| crystal | symmetry | case | theory | remark | result | observed |
|---|---|---|---|---|---|---|
| LiI (lithium iodide) | Fm-3m | - | HSE06@PBE | - | calculated bandgap energy 5.18 eV | band gap 6.1 eV (rock salt, mostly low-temperature values) |
| SiGe | Cm | - | DFT (PBE) | - | a-axis lattice constant 17.26 Å; unit-cell parameter b 3.975 Å; unit-cell parameter c 7.939 Å; conventional unit-cell parameter β 103.3 degrees | - |
| Al2TeSe | P-6m2 | - | PBE+D3(BJ) | doubtful | direction-averaged optical dielectric constant 7.639 | - |
| Ga2O3 | - | (100) film, about 12 Å thick, with Al for the outermost Ga | HSE06@PBE | - | calculated smallest valence-to-conduction band gap at the same k-point 4.333 eV | - |
| FeCoNi(11-20) surface | P3m1 | 6.2 Å film | rev-vdW-DF2 | - | work function 4.62 eV | - |
| Ba2SnO4 | - | (001) film, about 13 Å thick, with Pb for the outermost Ba | WC | - | electron affinity 2.85 eV | - |
| Co (cobalt metal) | Fm-3m | - | DFT (PBE) | - | density of electronic states g(E) within roughly 0.4 eV on either side of the Fermi level 1.152 states/eV per atom; spin polarisation of the electronic states near the Fermi level -68.04 %; largest on-site spin moment 1.642 μ_B | Co (cubic close-packed (fcc), nanocrystalline, Fm-3m): ordered moment 1.8 μB (film, 21.6 nm, for Co, 300 K, SQUID magnetometry) |
| InAl2Ga3N6 | P1 | - | PET-MAD-S 1.6+D3(BJ) (machine-learned potential) | - | bulk modulus 190 GPa | - |
| MoAl5 | P6322 | - | DFT (PBEsol) | - | mean atomic volume 15.2 Å³ per atom | volume 15.43 Å³/atom (diffraction) |
| FePd | R-3m | - | PET-OMat-S (machine-learned potential) | - | mean atomic volume 13.9 Å³ per atom | - |
| Cd6TeS3Se2 | Cm | - | DFT (PBE) | doubtful | hole eff. mass (directional harmonic avg.) 0.252 m₀ | - |
| Ga2AlSbAs2 | Imm2 | (100) surface, 6.2 Å film | PET-OMat-S (machine-learned potential) | - | E_surf 0.57 J/m² | - |
| MoSSe | P63mc | sheet, 1 layer | AM05 | doubtful | electron affinity 3.52 eV | - |
| BaTe3 (barium tritelluride) | P-421m | (100) facet, 15.8 Å film | DFT (PBE) | - | electron affinity 3.29 eV | - |
| Ga2AlInO6 | R3 | - | DFT (PBEsol) | - | ΔEf -2.15 eV/atom | - |
| GeSb2Se4 | R3m | - | rVV10 | - | a-axis lattice constant 4.088 Å; unit-cell parameter c 39.50 Å | - |